Calculated properties

Q: What does LDA give for rhombohedral In7As3Sb4 (space group #160)?
A: The calculated band gap is 0.0 eV.

Task: estimate the PBEsol result for CdZn3S4 (space group P-43m).
Answer: calculated band gap 1.7 eV
Experimentally, Cd0.25Zn0.75S (alloy, P63mc) has a band gap of 3.2 eV (film, optical absorption).

Q: What does LDA (VWN) give for tetragonal HfZr4Au (space group #123)?
A: The calculated band gap is 0.0 eV.

Task: estimate the HSE12s result for trigonal In3Ga2AlN6 (space group #156).
Answer: calculated band gap 1.4 eV

Task: estimate the B1WC result for monoclinic AlGa3SbAs3 (space group #6).
Answer: calculated band gap 1.0 eV

Task: estimate the mTASK result for tetragonal ordered Ge0.6Si0.4 (space group #141).
Answer: calculated band gap 1.1 eV
Experiment gives Ge0.6Si0.4 (alloy, amorphous) an optical gap of 1.53 eV (film, hydrogenated (about 10 at.% H), E04 gap (absorption 10^4 cm-1), photothermal deflection spectroscopy).

Task: estimate the PBEsol0 result for CdO (space group P42/mnm).
Answer: calculated band gap 1.7 eV
Measurements on CdO (phase not stated) find an optical gap of 2.1 eV (table mostly from optical gaps).

Task: estimate the HSE06 result for tetragonal BeAg2PbS4 (space group #82).
Answer: calculated band gap 1.1 eV

Q: What does HSE06 give for In4P3As (space group Pmm2)?
A: The calculated band gap is 1.1 eV.

Task: estimate the RS-DDH result for cotunnite HfO2 (+2.4% (001) biaxial strain).
Answer: calculated band gap 5.2 eV
Experimentally, unstrained HfO2 (phase not stated) has a band gap of 5.65 eV (300 K).

Task: estimate the DSH result for rock-salt BaO (space group #225) (uniaxial strain ε = +0.8% along [001]).
Answer: calculated band gap 4.6 eV
Measurements on unstrained BaO (Fm-3m) find a band gap of 4.2 eV (single crystal).

Q: What does HSE06 give for orthorhombic CaGa2O4 (space group #63)?
A: The calculated band gap is 4.4 eV.

Q: What does N12 give for rhombohedral CaRhF6 (space group #148)?
A: The calculated band gap is 0.0 eV.

Task: estimate the LC-ωPBE result for rhombohedral InGaZnO4 (space group #160).
Answer: calculated band gap 8.5 eV
As measured, InGaZnO4 (R-3m) has a band gap of 3.27 eV (powder, optical gap).

Task: estimate the TM result for tetragonal Ag2CuAsTe4 (space group #82) (+2% (110) biaxial strain).
Answer: calculated band gap 0.0 eV

Q: What does HSEsol give for tetragonal PdNiAgSn (space group #119) (keeping the PdNiCuSn lattice)?
A: The calculated band gap is 0.0 eV.

Task: estimate the HSE06 result for rhombohedral LiScSnPbO6 (space group #146).
Answer: calculated band gap 3.0 eV

Q: What does evGW@r2SCAN give for tetragonal BaCaMo2O8 (space group #82)?
A: The calculated band gap is 6.7 eV.

Task: estimate the HSE06 result for trigonal SrNb2O6 (space group #162).
Answer: calculated band gap 5.3 eV
In experiments on SrNb2O6 (P21/c), the band gap is 4.18 eV (powder, UV-vis diffuse reflectance absorption edge).

Task: estimate the HISS result for cubic NiSe (space group #225) (remark: doubtful: a missing or small moment may come from starting with too little spin, or none).
Answer: calculated band gap 0.0 eV

Task: estimate the HSE06 result for monoclinic CsHF (space group #12) (uniaxial strain ε = +0.75% along [100]).
Answer: calculated band gap 7.3 eV

Task: estimate the vdW-DF-C09 result for NaLuPo2 (space group R-3m) (+1.6% uniaxial strain along [11-20]).
Answer: calculated band gap 0.9 eV

Task: estimate the PBEsol result for monoclinic CsLiO2Cl (space group #8).
Answer: calculated band gap 0.0 eV

Q: What does HSE06 give for tetragonal Mg2ZnN2 (space group #139) (uniaxial strain ε = -2% along [100])?
A: The calculated band gap is 1.1 eV.

Q: What does evGW0@PBEsol give for tetragonal Zn2SnS4 (space group #121)?
A: The calculated band gap is 3.1 eV.

Q: What does PBEsol give for Fe2Al3Ga (space group C2) (-0.5% biaxial strain in the (001) plane) (remark: doubtful: the gap is so narrow that the bands may be crossed or inverted)?
A: The calculated band gap is 0.1 eV.

Task: estimate the HSE06 result for orthorhombic ordered Hf0.5Ti0.5Nb4 (space group #65) (+3% (010) biaxial strain).
Answer: calculated band gap 0.0 eV

Q: What does HSE06 give for ScAgZnAl (space group F-43m) (on the lattice of ScCuZnAl)?
A: The calculated band gap is 0.0 eV.

Task: estimate the HSE06+D3 result for α-As2Te3 (space group C2/m) (+2% biaxial strain in the (001) plane, other dimensions held).
Answer: calculated band gap 0.7 eV
Experiment gives unstrained As2Te3 (monoclinic, C2/m) a band gap of 1.0 eV (0 K).

Q: What does PBEsol give for monoclinic Sr5CaGa4As8 (space group #5)?
A: The calculated band gap is 0.6 eV.

Q: What does HSE06+D3(BJ) give for monoclinic PtSeTe (space group #12) (+2.25% shear, axes [010] and [001])?
A: The calculated band gap is 0.0 eV.

Q: What does MS2 give for rhombohedral MgZn4Se2Te3 (space group #160) (keeping the MgCd4Se2Te3 lattice)?
A: The calculated band gap is 0.5 eV.